{"formula": "ordered Sc₀.₈₇₅In₀.₁₂₅N", "sg": "No. 10", "case": "P = 12 GPa", "xc": "hybrid DFT (HSE06)", "theoretical smallest direct gap [eV]": 1.358}
{"formula": "WBa₃O₆", "sg": "No. 148", "case": "(0001)-plane biaxial strain: +1.6%", "xc": "PBE0@PBE", "theoretical smallest direct gap [eV]": 5.379}
{"formula": "Ag₂SrO₂", "sg": "No. 141", "xc": "HSE06@PBE", "theoretical smallest direct gap [eV]": 2.613}
{"formula": "Al2AsSb", "sg": "R3m", "xc": "rSCAN", "theoretical smallest direct gap [eV]": 0.776}
{"formula": "Ag₂AlBZrO₆", "sg": "No. 160", "xc": "GW (G0W0@PBE)", "theoretical smallest direct gap [eV]": 2.011}
{"formula": "Ga₄Te₂SeS", "sg": "No. 156", "case": "(0001)-plane biaxial strain: -2.4%", "xc": "PBEsol0", "theoretical smallest direct gap [eV]": 1.638}
{"formula": "ordered W₀.₅Mo₀.₅O₃", "sg": "No. 99", "case": "P = 1.5 GPa", "xc": "DFT (LDA)", "remark": "doubtful: the gap is so narrow that the bands may be crossed or inverted", "theoretical smallest direct gap [eV]": 0.123}
{"formula": "HfSn3O8", "sg": "Cm", "case": "on the lattice of HfTi3O8", "xc": "DFT (r2SCAN)", "theoretical smallest direct gap [eV]": 3.329}
{"formula": "InSc₂Y₂N₅", "sg": "No. 160", "case": "(112̄0)-plane biaxial strain: -3%", "xc": "DFT (PBE)", "theoretical smallest direct gap [eV]": 1.174}
{"formula": "PdK₂Br₄", "sg": "No. 123", "xc": "DFT (r2SCAN)", "theoretical smallest direct gap [eV]": 1.421, "expt.": "optical gap 1.82 eV (single crystal, 8 K, optical absorption)"}
{"formula": "ZrSi₂C₃", "sg": "No. 156", "xc": "HSEsol", "theoretical smallest direct gap [eV]": 0.627}
{"formula": "Ga2PI", "sg": "R3m", "xc": "GW (G0W0@PBEsol)", "theoretical smallest direct gap [eV]": 1.394}
{"formula": "ordered MoS₀.₅Se₁.₅", "sg": "No. 156", "xc": "rSCAN", "theoretical smallest direct gap [eV]": 1.166}
{"formula": "KSbP₂O₈", "sg": "No. 148", "xc": "HSE06@PBE", "theoretical smallest direct gap [eV]": 4.929}
{"formula": "GaIn₄AlSe₆", "case": "atomically thin sheet", "xc": "r2SCAN+D4", "theoretical smallest direct gap [eV]": 2.020}
{"formula": "ordered WS₁.₂₅Se₀.₇₅", "sg": "No. 156", "case": "-3% biaxial strain parallel to (0001), zero out-of-plane strain", "xc": "PBE0", "theoretical smallest direct gap [eV]": 2.821}
{"formula": "WTe₂", "case": "atomically thin sheet, +0.8% in-plane uniaxial strain perpendicular to the shortest lattice vector", "xc": "HSE06@PBE", "remark": "doubtful: the step to a band edge, which was taken from another method's bands, may not hold here", "theoretical smallest direct gap [eV]": 1.745}
{"formula": "ordered CdSe₀.₅Te₀.₅", "sg": "No. 115", "xc": "HSE06@PBE", "theoretical smallest direct gap [eV]": 1.144}
{"formula": "Bi₂Sb₂Se₃STe₂", "sg": "No. 6", "case": "shear strain of +2.25% between the [100] and [010] directions", "xc": "DFT (LDA)", "theoretical smallest direct gap [eV]": 0.337}
{"formula": "Ge₄SSeTe₂", "case": "atomically thin sheet, biaxial in-plane strain ε = +3.2%", "xc": "vdW-DF-cx", "theoretical smallest direct gap [eV]": 0.846}
{"formula": "cuprite (Cu₂O)", "case": "uniaxial strain ∥ [110]: +2%, transverse dimensions constant", "xc": "DFT (PBEsol)", "theoretical smallest direct gap [eV]": 0.468, "expt.": "unstrained Cu2O (cubic, Pn-3m): band gap 2.17 eV (298 K)"}
{"formula": "Cu3PS2Se2", "sg": "C2", "xc": "DFT (PBEsol)", "theoretical smallest direct gap [eV]": 0.425}
{"formula": "ordered AlP₀.₇₅As₀.₂₅", "sg": "No. 6", "case": "(100)-plane biaxial strain: +1.5%", "xc": "HSE06@PBE", "theoretical smallest direct gap [eV]": 2.068}
{"formula": "Zr₂HfO₆", "sg": "No. 71", "xc": "PBE0@PBE", "theoretical smallest direct gap [eV]": 6.220}
{"formula": "TaGaO₄", "sg": "No. 141", "case": "fixed AlTaO₄ cell", "xc": "DFT (PBE)", "theoretical smallest direct gap [eV]": 3.936}
{"formula": "SnZn₄GeSi₂N₈", "sg": "No. 1", "case": "(001)-plane biaxial strain: -1%", "xc": "DFT (PBE)", "theoretical smallest direct gap [eV]": 2.042}
{"formula": "CuSe₂NbO₇", "sg": "No. 63", "xc": "LDA+U", "theoretical smallest direct gap [eV]": 0.705}
{"formula": "HfGe₂TiO₈", "sg": "No. 12", "case": "(010)-plane biaxial strain: -1%", "xc": "GW (G0W0@PBE)", "theoretical smallest direct gap [eV]": 3.159}
{"formula": "α-GaLiO₂", "xc": "DFT (r2SCAN)", "theoretical smallest direct gap [eV]": 5.001, "expt.": "GaLiO2 (Pna21): band gap 5.6 eV (powder, optical band gap)"}
{"formula": "GaN", "xc": "B3LYP", "theoretical smallest direct gap [eV]": 3.625, "expt.": "band gap 3.4 eV (wurtzite, at Γ)"}
{"formula": "NbHfNO₃", "sg": "No. 4", "case": "-1.5% biaxial strain parallel to (001), zero out-of-plane strain", "xc": "DFT (PBEsol)", "theoretical smallest direct gap [eV]": 2.619}
{"formula": "CuAu-I ordered In₀.₅Ga₀.₅As", "case": "+1.5% biaxial strain parallel to (001), zero out-of-plane strain", "xc": "hybrid DFT (HSE06)", "theoretical smallest direct gap [eV]": 0.215, "expt.": "In0.5Ga0.5As (alloy, F-43m): band gap 0.72 eV (polycrystal, 300 K, direct, n = 5e16 to 2.5e18 cm-3, photoconductivity)"}